Computed values

Compound & Symmetry & Case & Theory & Remark & Result & lab value \\
\hline
Hf3TiVN5 & Imm2 & -1% uniaxial strain along [010] & PBE & doubtful & longest Hf bond length in the first coordination shell 2.269 Å; strain averaged over the two transverse directions 0.200 % & - \\
trigonal B$_{3}$AsSb$_{2}$ & #156 & - & mBJ & - & calculated direct band gap 1.099 eV & - \\
Mg2Ni & I4/mcm & - & MACE-MPA-0 (machine-learned potential) & - & G$_{H}$ 26.43 GPa; aggregate Young's modulus Y (VRH) 69.01 GPa; structural energy difference relative to the P6222 form 4.65 meV atom⁻¹; Poisson's ratio ν$_{H}$ in the Hill approximation 0.305; longitudinal sound velocity v$_{l}$ (polycrystalline) 5.250 km/s; polycrystalline shear wave velocity 2.779 km/s & - \\
orthorhombic Ge$_{3}$Si$_{3}$N$_{8}$ & #44 & +3% biaxial strain in the (001) plane & r2SCAN & - & cell volume per atom 9 A^3/atom & - \\
monoclinic Au$_{2}$Fe$_{4}$Ge$_{2}$Si$_{5}$ & #12 & - & PBE & - & calculated band gap on the k-point mesh, which may exceed the true gap (0 if below 0.1 eV) 0.00 eV & - \\
orthorhombic H$_{2}$SeO$_{4}$ & #19 & - & LDA & - & effective mass of electrons 0.61 m₀ & - \\
tellurium-I & - & +2.4% uniaxial strain along [1-100] & PBE & without LO-TO splitting & ω$_{max}$(Γ) 132 cm^-1 & unstrained Te (P3121): highest zone-centre phonon 141.2 cm⁻¹ (powder, Raman) \\
tetragonal SnSiGe$_{2}$ & #122 & -1% biaxial strain in the (001) plane & GFN1-xTB (tight binding) & - & strain energy per atom 1.575 meV atom⁻¹; ⟨σ$_{∥}$⟩ (tension positive) -1.013 GPa & - \\